First-principles data

GFN1-xTB (tight binding) gives wurtzite InP (space group P63mc) (at 0.5 GPa) a volume of 27 Å³/atom. As measured, InP (F-43m) at ambient pressure has a volume of 25.41 Å³/atom (diffraction).
r²SCAN gives ThPd2Si2 (space group I4/mmm) ((001)-plane biaxial strain: +1.6%) a volume of 18 Å³/atom.
rigid-ion Morse (force field) gives ordered Mg0.5Zn0.5O (space group Pmm2) (atomic ordering with P-4m2 symmetry) a volume of 12 Å³/atom.
r²SCAN predicts that strontium magnesium tungstate (Sr2MgWO6) (space group I4/m) ((001)-plane biaxial strain: +2%) has a volume of 13 Å³/atom.
GGA-PBEsol gives SrCaTa2O6 (space group Imm2) a volume of 13 Å³/atom.
GGA-PBEsol predicts that InPb4Te5 (space group I4/mmm) has a volume of 33 Å³/atom.
PET-OMat-S (machine-learned potential) predicts that copper zinc tin selenide (Cu2ZnSnSe4) (space group Fmm2) has a volume of 24 Å³/atom. Measurements on Cu2ZnSnSe4 (I-42m) find a volume of 22.93 Å³/atom (diffraction).
PET-OMat-S+D3(BJ) (machine-learned potential) predicts that BST 50/50 (BaSrTi2O6) (space group P4/mmm) (P4/mmm-type order, 33% pairs of dissimilar atoms) has a volume of 12 Å³/atom.
PBE+D3(BJ) gives beta-indium(II) selenide (space group P6_3/mmc) (2 GPa) a volume of 28 Å³/atom.
GGA-PBEsol gives In2GaAl3N6 (space group Cm) (ε_[100] = +2.4%, uniaxial) a volume of 12 Å³/atom.
GGA-PBEsol gives InGaSe3 (space group P63/mmc) a volume of 25 Å³/atom.
PET-MAD-S 1.6 (machine-learned potential) gives W5Mo2 (space group I4/mmm) ((001)-plane biaxial strain: +2.4%) a volume of 16 Å³/atom.
LDA gives SnHf3O8 (space group P3m1) a volume of 29 Å³/atom.
PET-OMat-S (machine-learned potential) gives ZrTaGe2 (space group R-3m) a volume of 19 Å³/atom.
SevenNet-0 (machine-learned potential) predicts that PdNiGe2 (space group Pmn2_1) ((001)-plane biaxial strain: +2.4%) has a volume of 15 Å³/atom.
SevenNet-l3i5 (machine-learned potential) predicts that Li2PdSe2 (space group Immm) has a volume of 21 Å³/atom.
SevenNet-0 (machine-learned potential) gives YAl2Si2 (space group P-3m1) (6 GPa) a volume of 19 Å³/atom. Experiment gives YAl2Si2 (P-3m1) at ambient pressure a volume of 20.06 Å³/atom (diffraction).
GGA-PBEsol gives Si2HfMo2N5 (space group R3m) a volume of 9 Å³/atom.
PET-MAD-S 1.6 (machine-learned potential) predicts that ordered Sn0.2Si0.8C (space group R3m) ((10-10)-plane biaxial strain: +0.75%) has a volume of 12 Å³/atom.
GGA-PBE predicts that cubic antiperovskite Fe3ZnC ((001)-plane biaxial strain: -0.8%) has a volume of 11 Å³/atom.
GFN1-xTB (tight binding) gives CuAu-ordered InGaP2 (space group P-4m2) (+3% biaxial strain in the (001) plane) a volume of 25 Å³/atom.
PBE+U gives K2Mn6O13 (space group C2/m) a volume of 12 Å³/atom.
GGA-PBE gives IrCo4Al7 (space group Pmmm) ((001)-plane biaxial strain: +0.5%) a volume of 15 Å³/atom.
AM05 predicts that ordered Sn0.125Ge0.125Si0.75 (space group R3m) has a volume of 22 Å³/atom.
rigid-ion Morse (force field) predicts that ordered Mg0.25Zn0.75O (space group P3m1) ((10-10)-plane biaxial strain: -0.75%) has a volume of 12 Å³/atom.
GGA-PBE gives In5GaP2Sb4 (space group Cm) ((001)-plane biaxial strain: +1%) a volume of 32 Å³/atom.
r2SCAN+rVV10 gives cubic strontium titanium oxide (ε_[110] = -1%, uniaxial) a volume of 12 Å³/atom. As measured, unstrained SrTiO3 (Pm-3m) has a volume of 11.91 Å³/atom (diffraction).
r²SCAN predicts that HfAg5Sn2 (space group Pmm2) ((100)-plane biaxial strain: +1%) has a volume of 20 Å³/atom.
r²SCAN predicts that hematite (iron sesquioxide) ((0001)-plane biaxial strain: +1.5%) has a volume of 10 Å³/atom. In experiments on unstrained Fe2O3 (R-3c), the volume is 10.06 Å³/atom (diffraction).
GGA-PBEsol predicts that ordered W0.75Mo0.25Si2 (space group P2/m) ((010)-plane biaxial strain: +1.5%) has a volume of 14 Å³/atom.
rSCAN predicts that rutile germanium oxide (ε_[001] = -1.2%, uniaxial) has a volume of 9 Å³/atom. Experimentally, unstrained GeO2 (P42/mnm) has a volume of 9.21 Å³/atom (diffraction).
GGA-PBEsol predicts that HfTiGe2O8 (space group Pm) (ε_[010] = +1.6%, uniaxial) has a volume of 17 Å³/atom.